[r2SCAN] orthorhombic GdAlO₃: atomic volume = 10.4 A^3/atom; vs experiment: volume 10.38 Å³/atom (295 K, diffraction)
[HSE06] SrTcO₃ in Cmc2₁, #36: atomic volume = 12.6 A^3/atom